Computed values

Calculations on AlBN2 [Pm] with rev-vdW-DF2 yield a lattice constant a of 3.142 Å, a lattice constant b of 2.797 Å, a lattice constant c of 4.449 Å, a density of 2.853 g/cm³, a mean distance to the nearest neighbour of 1.537 Å and a β of the conventional cell of 101.6 °.

With LDA, we obtain for ordered InP0.75Sb0.25 [P-43m] a formation energy of -0.1 eV/atom.

Calculations on Zr4Al2CN [P-3m1] with PBEsol yield an elastic constant C33 of 234.8 GPa, an elastic constant C44 of 106.5 GPa, a Poisson's ratio (Hill average) of 0.220, a longitudinal speed of sound in a polycrystal of 6.915 km/s, a transverse speed of sound in a polycrystal of 4.141 km/s and an elastic Debye temperature of 535.5 K.

With r²SCAN, we obtain for HfTi2N3 [I4/mmm] (remark: doubtful) a resistivity times mean free path, ρλ (along c) of 21.67 10⁻¹⁶ Ω m².

With PBEsol, we obtain for Mg3STe2 [I-4m2] (remark: doubtful) a hole mass (harmonic mean over directions) of 0.458 m_e.

With PBEsol, we obtain for TiSiC2 [P-4m2] (-1% biaxial strain in the (110) plane) a shear modulus (Hill average) of 72.72 GPa, a Young's modulus (Hill average) of 194.4 GPa, an energy relative to the unstrained cell of 1.731 meV/atom, a mean in-plane stress, positive in tension of -2.301 GPa and a Poisson's ratio (Hill average) of 0.337.

With optB86b-vdW, we obtain for hexagonal VB2 a density of states within about 0.2 eV of the Fermi level of 0.410 states/eV per atom, a mean Fermi velocity of 4.843 10⁵ m/s, a Drude plasma energy (mean over directions) of 5.972 eV, a Drude plasma energy (in the basal plane) of 5.666 eV, a Drude plasma energy (along c) of 6.540 eV and a resistivity times mean free path, ρλ (mean over directions) of 7.218 10⁻¹⁶ Ω m².

With PBEsol, we obtain for delafossite CuGaO2 (-1.2% equibiaxial strain in (0001)) a lattice constant a of 2.938 Å, a lattice constant c of 17.23 Å, a density of 6.391 g/cm³, a mean distance to the nearest neighbour of 1.880 Å, a shortest distance from Ga to its first shell of neighbours of 1.982 Å and a longest distance from Ga to its first shell of neighbours of 1.982 Å. When unstrained CuGaO2 (R-3m) is measured, the density is 6.034 g/cm³ (X-ray). When unstrained CuGaO2 (delafossite, R-3m) is measured, a = 2.98 Å.

With PBE, we obtain for cubic Mg2Sn (1 GPa) a calculated band gap of 0.0 eV. Experimentally, Mg2Sn (antifluorite, Fm-3m) at ambient pressure has a band gap of 0.21 eV (298 K).

With PBEsol, we obtain for InGa2N3 [I-4m2] a shear modulus (Hill average) of 81.59 GPa, a Young's modulus (Hill average) of 210.6 GPa, an elastic constant C11 of 303.6 GPa, an elastic constant C12 of 61.17 GPa and an elastic constant C13 of 135.6 GPa.

Calculations on hexagonal Li3P [P63/mmc] with r²SCAN+rVV10 yield a volume of 14 Å³/atom. In experiments on it, the volume is 14.63 Å³/atom (167 K, diffraction).

Calculations on VNb [Pm-3m] with PBE yield a volume of 16 Å³/atom.

Calculations on Hf2Al [I4/mcm] with PBEsol yield a volume of 20 Å³/atom.

Calculations on wurtzite InN [P63mc] (at 1.5 GPa) with PBEsol on HSE06 bands with spin–orbit coupling yield an electron mobility at 300 K (mean over directions) of 4531 cm²/(V s), an electron mobility at 300 K (in the basal plane) of 4811 cm²/(V s), an electron mobility at 300 K (along c) of 3972 cm²/(V s), a hole mobility at 300 K (mean over directions) of 52.35 cm²/(V s), a hole mobility at 300 K (in the basal plane) of 58.05 cm²/(V s) and a hole mobility at 300 K (along c) of 40.96 cm²/(V s). As measured, InN (P63mc) at ambient pressure has an electron mobility of 3100 cm²/(V s) (300 K, Hall mobility, relatively pure samples). As measured, InN (wurtzite, P63mc) at ambient pressure has an electron mobility of 3200 cm²/(V s) and a hole mobility of 30 cm²/(V s) (300 K).

Calculations on delta′-NbN [P63/mmc] (at 4 GPa) with PBEsol yield a resistivity from phonons at 300 K (in the basal plane) of 14.96 μΩ cm, a resistivity from phonons at 300 K (along c) of 12.24 μΩ cm, an electron-phonon coupling constant λ of 0.184 and an electrons' mean free path at 300 K of 16.10 nm. As measured, NbN (Fm-3m) at ambient pressure has an electron–phonon coupling constant of 0.906 (by McMillan's formula). As measured, NbN (phase not stated) at ambient pressure has a resistivity of 58 μΩ cm.

Calculations on B2 CoGa with RPBE yield a volume of 12 Å³/atom. Experiment gives CoGa (Pm-3m) a volume of 11.98 Å³/atom (diffraction).